Simulation summary

HfScIr2 in Fm-3m / PBEsol+SOC / electronic density of states near the Fermi level (within about 0.2 eV): 0.789 states/eV per atom
KNi2Se2 in I4/mmm, on the lattice of KNi2S2 / r2SCAN / electronic density of states near the Fermi level (within about 0.2 eV): 0.981 states/eV per atom / Hill-averaged shear modulus G<sub>H</sub>: 26.16 GPa / Hill-averaged Young's modulus: 70.66 GPa / elastic tensor component C<sub>11</sub>: 126.1 GPa / elastic tensor component C<sub>12</sub>: 61.70 GPa / elastic tensor component C<sub>13</sub>: 65.38 GPa
Ta4Pt5 in I4/mmm / SCAN / electronic density of states near the Fermi level (within about 0.2 eV): 0.934 states/eV per atom
VZn<sub>5</sub>Ag<sub>2</sub> in #139 / HSE06 / electronic density of states near the Fermi level (within about 0.2 eV): 0.285 states/eV per atom / degree of spin polarisation around E<sub>F</sub>: -43.53 % / maximum site-projected spin moment: 1.832 μ_B
ordered Ta<sub>3</sub>W<sub>0.5</sub>Mo<sub>0.5</sub> in #139, (110) biaxial strain, ε<sub>∥</sub> = +1%, ε<sub>⊥</sub> = 0 / TM / electronic density of states near the Fermi level (within about 0.2 eV): 1.134 states/eV per atom
Ge<sub>3</sub>Se<sub>4</sub> in #12, (010) biaxial strain, ε<sub>∥</sub> = +1.6%, ε<sub>⊥</sub> = 0 / LDA / electronic density of states near the Fermi level (within about 0.2 eV): 0.386 states/eV per atom
TiTaCr<sub>2</sub>C<sub>4</sub> in #166, at the lattice parameters of ZrTaCr<sub>2</sub>C<sub>4</sub> / PBEsol (remark: doubtful) / electronic density of states near the Fermi level (within about 0.2 eV): 0.645 states/eV per atom / maximum site-projected spin moment: 1.769 μ_B
Ag<sub>2</sub>Se in #164 / r2SCAN / electronic density of states near the Fermi level (within about 0.2 eV): 0.165 states/eV per atom / elastic tensor component C<sub>11</sub>: 106.7 GPa / elastic tensor component C<sub>12</sub>: 61.76 GPa / elastic tensor component C<sub>13</sub>: 51.77 GPa / elastic tensor component C<sub>33</sub>: 66.73 GPa / elastic tensor component C<sub>44</sub>: 8.82 GPa
W<sub>2</sub>S<sub>3</sub> in #11, -0.5% (001) biaxial strain / PBEsol / electronic density of states near the Fermi level (within about 0.2 eV): 0.402 states/eV per atom / energy relative to the unstrained structure: 0.656 meV per atom / half-trace of the in-plane stress tensor (compression negative): -1.153 GPa
Sc<sub>2</sub>PSe in #59 / optPBE-vdW / electronic density of states near the Fermi level (within about 0.2 eV): 0.367 states/eV per atom
Pt<sub>2</sub>Cu<sub>3</sub> in #166, at the lattice parameters of Co<sub>2</sub>Cu<sub>3</sub> / PBEsol / electronic density of states near the Fermi level (within about 0.2 eV): 0.349 states/eV per atom
Fe<sub>6</sub>CdSi in #166 / r2SCAN / electronic density of states near the Fermi level (within about 0.2 eV): 0.600 states/eV per atom / degree of spin polarisation around E<sub>F</sub>: -40.95 % / maximum site-projected spin moment: 2.644 μ_B
WRu<sub>4</sub> in #87, at the lattice parameters of WAl<sub>4</sub> / WC / electronic density of states near the Fermi level (within about 0.2 eV): 1.227 states/eV per atom
URh5Al2 in I4/mmm / r²SCAN-L / electronic density of states near the Fermi level (within about 0.2 eV): 0.783 states/eV per atom
FeS in P63/mmc / PBEsol+SOC / electronic density of states near the Fermi level (within about 0.2 eV): 1.152 states/eV per atom
PtNi in #59, -2% strain applied along the [001] axis / PBEsol / electronic density of states near the Fermi level (within about 0.2 eV): 1.483 states/eV per atom / degree of spin polarisation around E<sub>F</sub>: -56.06 % / maximum site-projected spin moment: 0.727 μ_B / magnetocrystalline anisotropy per atom (positive favours an easy axis over an easy plane): 0.585 meV per atom / MCA energy density (+ easy axis, − easy plane): 7.295 MJ/m³ / atomic orbital magnetic moment (most magnetic element): 0.024 μ_B; vs experiment: unstrained Ni0.5Pt0.5 (alloy, Fm-3m): ordered moment = 0.28 μB (for Ni, magnetic diffuse neutron scattering)